At the r2SCAN shifted to the HSE06 gap level, Na3RhTi2S6 (C2/m) shows an α_dir(589 nm) of 9.3 per μm.
According to r2SCAN+SOC, Hf2FeAg (P4/mmm) has an orbital magnetic moment of hafnium with spins along c of -0.034 μB and an orbital magnetic moment of hafnium with spins along the a axis of -0.028 μB.
At the r2SCAN+rVV10 shifted to the HSE06 gap level, C26H22Bi2Br6S4 (P-1) shows an Abbe coefficient of 3.8.
According to r²SCAN, PtCuZn2 (I4/mmm) has a V_zz at the Pt nucleus of 1.82 ×10²¹ V/m² and an EFG asymmetry (Pt) of 0.00.
At the r2SCAN+SOC level, V2NiRu (P4/mmm) shows an anisotropy constant K of -0.043 MJ/m³ and a magnetic anisotropy energy (MAE) of -0.0068 meV per magnetic atom.
According to r2SCAN with HSE06 band edges, P on Si's site in SrMg3SiN4 (I41/a) (in the growth that favours it most) has a defect formation energy E^f for a mid-gap Fermi level of -0.23 eV.
According to r²SCAN, the 197Au nuclear gamma resonance (NGR) spectrum of Gd4Au2O9 (Pbcn) has an Au quadrupole splitting of 1.03 mm/s, a V_zz at the Au nucleus of 9.57 ×10²¹ V/m² and an EFG asymmetry (Au) of 0.34.
At the G0W0 and the Bethe-Salpeter equation, for the lowest exciton, which may be dark or indirect level, sulvanite Cu3NbS4 (P-43m) (on the r2SCAN structure) (remark: estimated for the indirect exciton, with the direct one at 2.76 eV) shows a theoretical optical gap E_opt of 2.33 eV.
According to r²SCAN, Li2In2GeS6 (Cc) has a polaronic hole mass of 1.9 m₀.
At the r²SCAN level, PdAuO2 (P6_3/mmc) shows an elastic stiffness C11 of 167 GPa and an elastic stiffness C44 of 20.1 GPa.
According to r2SCAN+rVV10 with HSE06 band edges, an In (101) contact to ML Bi2Te3 (remark: this method failed a lab check: a barrier's change between two contacts, against spectra) has an E_c − E_F at the interface of -0.915 eV and an E_F − E_v at the interface of 1.353 eV.
At the r²SCAN level, CaV2O4 (C222_1) shows a T_N of 234 K, a Weiss temperature of -45 K, a speed of the fastest magnons of 29 km s⁻¹ and a slowest spin-wave velocity v_sw of 4.4 km s⁻¹. When CaV2O4 (Pnma) is measured, the Curie-Weiss temperature is -418 K (from the magnetic susceptibility, on a single crystal). When CaV2O4 (calcium ferrite type, Pnma) is measured, the Néel temperature is 78 K (sample dependent, probably through Ca deficiency).